crystal & space group & case & method & remark & result & experimental value \\
\hline
epsilon-Ti$_2$N & #136 & under biaxial strain of +2.4% in the (110) plane & r2SCAN & - & lattice constant a 4.974 Å; lattice constant c 3.100 Å; density 4.755 g/cm³; mean distance to the nearest neighbour 2.083 Å; shortest distance from Ti to its first shell of neighbours 2.056 Å; longest distance from Ti to its first shell of neighbours 2.128 Å & unstrained Ti2N (P42/mnm): a = 4.945, c = 3.034 Å (database), density 4.91 g/cm³ (X-ray density) \\
Pb$_2$FeNbO$_6$ & #225 & - & r2SCAN & not the ground state & volume 12.8 Å³/atom & - \\
TiW$_2$Al$_5$ & #123 & - & LDA & - & density of states within about 0.2 eV of the Fermi level 0.637 states/eV per atom & - \\
Ba$_2$Cu$_2$ZnO$_2$S$_2$ & #139 & at the lattice parameters of Sr$_2$Cu$_2$ZnO$_2$S$_2$ & HSE06 & - & mean distance to the nearest neighbour 2.319 Å; mean distance from the Ba site to its 4 nearest neighbours 2.651 Å & - \\